[DFT (r2SCAN)] AuGeSb in P213, #198, using the AuSnSb cell parameters: average DOS within approximately ±0.4 eV of the Fermi level = 0.441 states/eV per atom
[vdW-DF-cx] SnS2 in R-3m, #166: shear modulus (VRH average) = 23.84 GPa, Young's modulus (Voigt–Reuss–Hill average) = 58.63 GPa, C11 = 123.2 GPa, C12 = 29.29 GPa, C13 = 14.35 GPa
[DFT (r2SCAN)] PbHg4Te5 in I-4m2, #119: volume = 37.9 A^3/atom
[HSE06@PBE] TlPbI3 in Cmcm, #63, +3.6% biaxial strain parallel to (001), zero out-of-plane strain: theoretical minimum direct band gap = 2.800 eV; vs measured: unstrained TlPbI3 (Cmcm): band gap = 2.17 eV (single crystal, UV-vis-IR absorption spectroscopy)
[RS-DDH] IrPTe in P21/c, #14: theoretical bandgap energy = 0.93 eV
[SevenNet-0 (machine-learned potential)] Zr5Ni2Au in P-4m2, #115: C44 = 12.07 GPa, polycrystalline Poisson's ratio ν (Hill average) = 0.404, polycrystalline longitudinal sound velocity = 4.070 km/s, vt (polycrystal) = 1.634 km/s, θD^el = 207.5 K
[vdW-DF-cx] Ta in Fm-3m, #225: volume = 18.4 A^3/atom; vs measured: Ta (P-421m): volume = 18.41 Å³/atom (diffraction)
[HISS+SOC] YC in P-6m2: average DOS within approximately ±0.2 eV of the Fermi level = 0.311 states/eV per atom, avg. Fermi velocity vF = 6.188 10⁵ m/s, total energy with respect to the Cmcm structure = 477.0 meV/atom
[DFT (PBEsol)] RbPbCl3 in R-3c, on the lattice of RbPbBr3: me* = 0.46 mₑ
[DFT (r2SCAN)] Sr2Ta2O7 in Cmc21, #36, +3% biaxial strain parallel to (001), zero out-of-plane strain: avg. NN distance rNN = 2.075 Å, distance from strontium to the closest atom in its first coordination shell = 2.553 Å, maximum first-shell bond length around strontium = 2.922 Å
[hybrid DFT (HSE06)] PdTl2Br4Cl2 in I4/mmm, #139: theoretical minimum direct band gap = 1.298 eV
[DFT (r2SCAN)] LaAu6Si2 in P4/mmm, #123: ΔHf = -0.41 eV atom⁻¹
[DFT (r2SCAN)] Cu3Al in Pmmn: volume = 12.1 A^3/atom
[Stillinger-Weber (force field)] Hg2Cd6S7Se in P3m1, +1% biaxial strain in the (11-20) plane: energy difference ΔE with respect to the unstrained lattice = 1.927 meV/atom, average in-plane stress (tensile positive) = 1.215 GPa
[DFT (PBEsol)] TaPd12 in Im-3: average DOS within approximately ±0.4 eV of the Fermi level = 1.156 states/eV per atom, shear modulus (VRH average) = 49.03 GPa, Young's modulus (Voigt–Reuss–Hill average) = 135.3 GPa, C11 = 279.9 GPa, C12 = 142.2 GPa, C44 = 38.96 GPa
[r2SCAN+D3(BJ)-ATM+SOC] C12H24N2Te2 in P-1 (remark: doubtful): hole eff. mass (directional harmonic avg.) = 4.847 mₑ